First-principles data

At the GGA-PBEsol level, Fe5CoPtNi (space group P4/mmm) shows a cell volume per atom of 11.7 Å^3/atom. According to GGA-PBEsol, NaPb$_3$ (space group P4/mmm, tetragonal) (-1.5% isotropic strain within the (110) plane) has a cell volume per atom of 28.2 Å^3/atom. When unstrained NaPb3 (Pm-3m) is measured, the volume is 29.13 Å³/atom (diffraction). According to r2SCAN meta-GGA, rutile tin dioxide (space group P4$_2$/mnm, tetragonal) (-0.8% isotropic strain within the (001) plane) has a cell volume per atom of 12.0 Å^3/atom. In experiments on unstrained SnO2 (P42/mnm), the volume is 11.92 Å³/atom (diffraction). According to WC, NiCu (space group Cmmm, orthorhombic) (at 3 GPa) has a cell volume per atom of 10.7 Å^3/atom. At the GGA-PBE level, GeBiSbTe4 (space group I-4m2, #119) shows a cell volume per atom of 34.0 Å^3/atom. According to SevenNet-0+D3(BJ) (machine-learned potential), Hf2ZrSe6 (space group P-3m1) (-0.8% biaxial strain in the (0001) plane) has a cell volume per atom of 23.9 Å^3/atom. According to GGA-PBEsol, ordered Ba$_{0.5}$Sr$_{0.5}$TiO$_3$ (space group Fm$\bar{3}$m, cubic) has a cell volume per atom of 12.2 Å^3/atom. At the PET-OMat-S (machine-learned potential) level, TlInAsI (space group Fmmm) shows a cell volume per atom of 33.5 Å^3/atom. At the r2SCAN meta-GGA level, RbVCl3 (space group P63/mmc) (+2.25% biaxial strain in the (0001) plane) shows a cell volume per atom of 27.5 Å^3/atom. When unstrained RbVCl3 (P63/mmc) is measured, the volume is 25.77 Å³/atom (diffraction). At the SevenNet-0 (machine-learned potential) level, ordered Hf$_{0.5}$Zr$_{0.5}$Se$_2$ (space group P$\bar{4}$m2, tetragonal) shows a cell volume per atom of 23.7 Å^3/atom. According to revPBE+D3(BJ), InGa3Al2Sb6 (space group P3m1) has a cell volume per atom of 29.5 Å^3/atom. At the GGA-PBE level, YLuO$_3$ (space group R$\bar{3}$c, rhombohedral) shows a cell volume per atom of 13.8 Å^3/atom. According to PET-OMat-S+D3(BJ) (machine-learned potential), VCoSi (space group F-43m) (+1% uniaxial strain along [001]) has a cell volume per atom of 12.9 Å^3/atom. When unstrained VCoSi (Pnma) is measured, the volume is 12.23 Å³/atom (293 K, diffraction). At the EAM (force field) level, WMo$_2$ (space group Fmmm, orthorhombic) (-0.75% isotropic strain within the (001) plane) shows a cell volume per atom of 15.6 Å^3/atom. At the CHGNet 0.3.0 (machine-learned potential) level, lanthanum zinc titanate (La$_2$ZnTiO$_6$) (space group R$\bar{3}$, rhombohedral) shows a cell volume per atom of 12.6 Å^3/atom. Experimentally, La2ZnTiO6 (P21/c) has a volume of 12.33 Å³/atom (diffraction). According to PET-MAD-S 1.6 (machine-learned potential), ordered Sn$_{0.1}$Ge$_{0.9}$ (space group Imm2, orthorhombic) (-0.8% [001] uniaxial strain) has a cell volume per atom of 24.1 Å^3/atom. At the PET-OMat-S (machine-learned potential) level, ordered Hf$_{0.6}$Zr$_{0.4}$C (space group R$\bar{3}$m, rhombohedral) (-1% [0001] uniaxial strain) shows a cell volume per atom of 12.7 Å^3/atom. According to PET-OMat-S+D3(BJ) (machine-learned potential), W4SeS7 (space group Cm) (-3% biaxial strain in the (100) plane) has a cell volume per atom of 17.1 Å^3/atom. According to SevenNet-l3i5 (machine-learned potential), Cs$_2$HfS$_3$ (space group P2$_1$/m, monoclinic) (-0.75% [001] uniaxial strain) has a cell volume per atom of 30.3 Å^3/atom. At the PET-OMat-S (machine-learned potential) level, ordered Hf$_{0.25}$Ti$_{0.75}$O$_2$ (space group Cm, monoclinic) shows a cell volume per atom of 12.9 Å^3/atom. At the vdW-DF-cx level, ordered Mg$_{0.5}$Cd$_{0.5}$S$_{0.5}$Se$_{0.5}$ (space group P3m1, trigonal) (+2.4% isotropic strain within the (10$\bar{1}$0) plane) shows a cell volume per atom of 26.8 Å^3/atom. According to RPBE+D3, Bi$_2$Te$_2$S (space group R3m, rhombohedral) has a cell volume per atom of 32.0 Å^3/atom. When Bi2Te2S (R-3m) is measured, the volume is 32.29 Å³/atom (diffraction). According to optB88-vdW, ZrWS$_4$ (space group P2/m, monoclinic) has a cell volume per atom of 20.1 Å^3/atom. According to PET-OMAD-S (machine-learned potential), CaSrSn2O6 (space group P4/mmm) (at 12 GPa) has a cell volume per atom of 12.3 Å^3/atom.